How well do first-principles methods describe C12H8Cl2N2 (P21/c)?

### Volume
| source | value | notes |
|---|---|---|
| measured | 11.32 Å³/atom | 100 K, diffraction |
| measured | 11.29 Å³/atom | 100 K, diffraction |
| measured | 10.88 Å³/atom | 100 K, diffraction |
| r²SCAN+rVV10 | 10.56 Å³/atom | calculated |